DFT results

| formula | space group | system | method | calculated band-gap energy [eV] | expt. |
|---|---|---|---|---|---|
| trigonal SrAl2Ga2 | No. 164 | - | GGA-PBE | 0.00 | - |
| pyrite-type RuSe2 | - | - | PBE0@PBE | 1.60 | band gap 0.9 eV |
| alpha-Sn | Fd-3m | +2.25% biaxial strain in the (110) plane | GGA-PBEsol | 0.00 | unstrained Sn (α, Fd-3m): band gap 0.0 eV (0 K) |
| tetragonal PtS | - | - | GW (G0W0@PBEsol) | 1.20 | band gap 1.4 eV (powder, diffuse reflectance) |
| Li2CaGeO4 | I-42m | - | GW (G0W0@PBE) | 6.71 | - |
| Sr2TeO | P4/mmm | - | HSE06@PBE | 2.80 | - |
| vacancy-ordered double perovskite Cs2PtCl6 | - | - | HSE06@PBE | 3.38 | optical gap 2.16 eV (powder) |
| cubic InB3P4 | No. 215 | - | HSE | 0.53 | - |
| MgCd2S3 | P3m1 | - | HSE06@PBE | 2.55 | - |
| tetragonal LaVO4 | I41/amd | - | HSE | 4.50 | LaVO4 (P21/c): optical gap 3.4 eV (roughly, from a Tauc plot that assumes an indirect gap, at room temperature, by diffuse reflectance, on a polycrystal) |
| trigonal WMoGe | No. 156 | - | GGA-PBE | 0.00 | - |
| cubic ZnS | - | +1.5% equibiaxial strain in (001) | GGA-PBEsol | 1.97 | unstrained ZnS (β, F-43m): band gap 3.54 eV (300 K) |